DFT results

Q: What does GGA-PBEsol give for Mg4VN4 [P-43m, No. 215] (+2.4% biaxial strain in the (110) plane)?
A: The density is 3.014 g/cm³, the mean distance to the nearest neighbour is 2.059 Å, the shortest distance from N to its first shell of neighbours is 1.986 Å, the longest distance from N to its first shell of neighbours is 2.168 Å and the strain normal to the (110) plane is -1.557 %.

Q: What does PET-OMat-S (machine-learned potential) give for AgSn2 [Fm-3m] (on the lattice of IrSn2)?
A: The lowest optical phonon at the zone centre (negative if imaginary) is 120.6 cm⁻¹.

Q: What does AM05 give for MgZn4S4Se [R3m, No. 160]?
A: The theoretical smallest direct gap is 1.760 eV.

Task: estimate the LAK result for LiMgPt4 [P-6, No. 174] (+1.2% biaxial strain in the (0001) plane).
Answer: density of states within about 0.2 eV of the Fermi level 0.451 states/eV per atom

Q: What does r2SCAN+rVV10 give for TiMoTe4 [P-6m2]?
A: The theoretical band gap is 0.00 eV.

Task: estimate the GGA-PBEsol result for GdYH2O4 [Pm, No. 6].
Answer: largest spin moment on one atom 6.782 μB

Q: What does SevenNet-l3i5 (machine-learned potential) give for NbSF2 [P4/mmm, No. 123]?
A: The volume is 20.4 Å³ per atom.

Task: estimate the TPSS result for LuGaO3 [P63/mmc] (-0.5% biaxial strain in the (0001) plane).
Answer: theoretical band gap 2.72 eV

Q: What does SevenNet-l3i5 (machine-learned potential) give for PtO2 [Fm-3m]?
A: The formation energy is -0.05 eV per atom.
Measurements on PtO2 (phase not stated) find a formation enthalpy of -134 kJ/mol, or -0.464 eV/atom (298 K).

Task: estimate the LDA result for ZnN2H4Se [P2_1, No. 4] (on the lattice of ZnN2H4Te) (remark: doubtful).
Answer: hole mass (harmonic mean over directions) 0.527 m_e

Q: What does GGA-PBE give for ScTiN2 [P4/mmm] (P4/mmm order with 22% unlike pairs)?
A: The formation energy is -1.82 eV per atom.

Task: estimate the GFN1-xTB (tight binding) result for WMo2S4Se2 [P3m1, No. 156] (remark: doubtful: it relaxed to a cell whose proportions differ from the given one's by over 8%).
Answer: electron effective mass 0.84 electron masses

Q: What does GGA-PBE give for wurtzite CdTe [P6_3mc, No. 186] (-1% biaxial strain in the (0001) plane) (remark: doubtful)?
A: The mean electronic relative permittivity is 9.031 and the long-wavelength refractive index (mean over directions) is 3.005.
As measured, unstrained CdTe (F-43m) has an electronic permittivity of 7.1. As measured, unstrained CdTe (zincblende, F-43m) has a refractive index of 2.84 (single crystal, at 1000 nm).

Q: What does GGA-PBE give for ordered Ta0.875Nb0.125C [C2/m, No. 12]?
A: The formation energy is -0.66 eV per atom.

Q: What does WC give for PbHgSSe [P4/mmm, No. 123]?
A: The density of states within about 0.2 eV of the Fermi level is 0.268 states/eV per atom and the mean Fermi velocity is 6.385 10⁵ m/s.

Task: estimate the GGA-PBEsol result for Mn3Co3Sn2 [P-4m2, No. 115] (-2.4% biaxial strain in the (001) plane).
Answer: magnetic moment 1.45 μB per atom